Simulation summary

formula  symmetry  system  method  remark  volume [Å³ per atom]  experiment
hexagonal In2 N1  No. 186  -  PBEsol  -  17.0  -
hexagonal Ge1 Hf1 Ni1  No. 187  -  LDA  -  14.6  -
monoclinic C1 Hf1 Mg1 Nb1  No. 10  1/1 SL  r²SCAN+SOC  -  16.9  -
tetragonal ordered Hf$_{0.5}$Ti$_{0.5}$In$_{0.5}$Ga$_{0.5}$  No. 99  -  HSE12s+SOC  -  18.6  -
tetragonal ordered Cd$_{0.5}$Hg$_{0.5}$S  No. 129  4/4 SL  PBEsol  -  20.1  -
BiTaO4  I41/amd  -  PBEsol  -  15.6  BiTaO4 (Pnna): volume = 13.72 Å³/atom (diffraction)
monoclinic Ag1 Al1  No. 11  -  MACE-MPA-0 (machine-learned potential)  -  17.2  Ag1 Al1 (R-3m): volume = 17.18 Å³/atom (diffraction)
hexagonal C2 Ga1 Ge1 Mn2 Zr2  No. 187  1/1 SL  r2SCAN  doubtful  14.6  -
cubic Bi1 Cu1 Sr2  No. 225  -  PBEsol  -  30.0  -
tetragonal ordered MgS$_{0.25}$Se$_{0.75}$  No. 121  -  PBEsol  -  25.2  -
α-Cr  -  -  PBEsol  -  11.1  volume = 11.99 Å³/atom (diffraction)
ZrScCu4Ag6  Pmm2  1 + 1 superlattice  PBEsol  -  15.8  -
tetragonal Pb1 S2  No. 140  -  PET-MAD-S 1.6 (machine-learned potential)  -  24.0  -
tetragonal Co1 Ga2 Mg1 Sr1  No. 123  -  r2SCAN  doubtful  20.7  -
tetragonal ordered Si$_{0.5}$Sn$_{0.25}$Ge$_{0.25}$  No. 115  2/2 SL  GFN1-xTB (tight binding)  -  25.1  -
ScSbIn2O6  R3  2 + 2 superlattice  vdW-DF-cx  -  13.3  -
orthorhombic ordered Zr$_{0.5}$Ti$_{0.5}$Si$_{0.5}$Ge$_{0.5}$  No. 25  2/2 SL  LDA  -  16.1  -
tetragonal Ca1 Co1 Ge1 Ru1 Si1  No. 99  2/2 SL  PBEsol  -  16.1  -
tetragonal ordered Cd$_{0.5}$Hg$_{0.5}$Se  No. 115  2/2 SL  Stillinger-Weber (force field)  -  27.9  -
alpha-cristobalite SiO$_{2}$  -  -  rigid-ion Morse (force field)  -  13.3  volume = 14.27 Å³/atom (296 K, diffraction)
monoclinic Co4 Ir1 Ni1  No. 5  -  PBEsol  -  11.1  -
trigonal Bi1 Cd1 Sb1 Zn2  No. 164  2/2 SL  PBEsol  -  24.3  -
Lu2TaNbO8  C2  1 + 1 superlattice  SevenNet-l3i5+D3(BJ) (machine-learned potential)  -  11.8  -
hexagonal B1 N1 Nb4 P2  No. 187  2/2 SL  PET-OMat-S (machine-learned potential)  -  14.0  -
cubic Co2 Cr1 In1  No. 225  -  WC  -  12.8  -
rhombohedral Ga1 Mo3 Rh1 V3  No. 146  1/1 SL  PBEsol  -  14.1  -
PbZr3  I4/mmm  -  PET-MAD-S 1.6 (machine-learned potential)  -  22.9  -
hexagonal Bi1 Cu2 Sn1  No. 187  -  PBEsol  -  19.7  -
tetragonal Ga2 La1 Pt2  No. 129  -  PBEsol  -  19.1  -
tetragonal Ga1 Mo1 Rh2  No. 139  -  PET-OMat-S (machine-learned potential)  -  14.5  -
hexagonal C1 Ga1 O1 Y1  No. 186  -  PBEsol  -  13.5  -
MoCoRhAl3  P4/mmm  1 + 1 superlattice  PBEsol  -  13.1  -